Simulation summary

compound & symmetry & system & theory & electron affinity χ [eV] & expt. \\
\hline
orthorhombic GeS & Pnma & sheet, 4 layers & r²SCAN & 3.6 & GeS (Pnma): electron affinity = 4.11 eV (photoemission ionisation energy minus band gap) \\
In2GaPAs2 & Cm & (010) face, 8.3 Å thick & PBE0@PBE & 3.3 & - \\
YSc2N3 & - & (110) film, about 9 Å thick ({100} on the underlying cubic axes), with In for the outermost Y & GGA-PBEsol & 3.8 & - \\
Ge5S2Te3 & Cm & (010) surface, 8.0 Å film & rSCAN & 4.1 & - \\
Na3SbS4 & I-43m & (001) face, 17.8 Å thick & LDA & 4.2 & - \\
chalcopyrite MgSnP2 & - & (110) face, 8.4 Å thick & GGA-PBEsol & 4.2 & - \\
Ga2AlNP2 & P3m1 & (11-20) face, 7.3 Å thick & WC & 4.0 & - \\
4H-SnS2 & - & sheet, layer number N = 1 & PBE+D2 & 5.2 & SnS2 (P-3m1): electron affinity = 4.2 eV \\
MgZnSe2 & P63mc & (10-10) surface, 3.6 Å film & GGA-PBE & 3.5 & - \\
CdZn2Se3 & P63mc & (10-10) face, 10.6 Å thick & GGA-PBE & 4.1 & - \\
diamond (C) & - & (111) face, H-passivated thin film, t = 16.5 Å & HSE & 0.8 & - \\
ferroelectric LiNbO3 & R3c & (11-20) surface, 5.2 Å film & GGA-PBEsol & 3.5 & LiNbO3 (R3c): electron affinity = 1.5 eV \\
InAlBi2 & R-3m & (11-20) surface, 4.3 Å film & GGA-PBE & 4.2 & - \\
BaSnF4 & P4/nmm & sheet, 2-layer & PBEsol+D3(BJ) & 2.3 & - \\
Mg2Si & Fm-3m & (111) face, 14.6 Å thick & GGA-PBE & 2.5 & - \\
rock-salt AlN & - & (001) face, 6.1 Å thick & GGA-PBE & 1.7 & AlN (wurtzite, P63mc): electron affinity = 1.9 eV (298 K) \\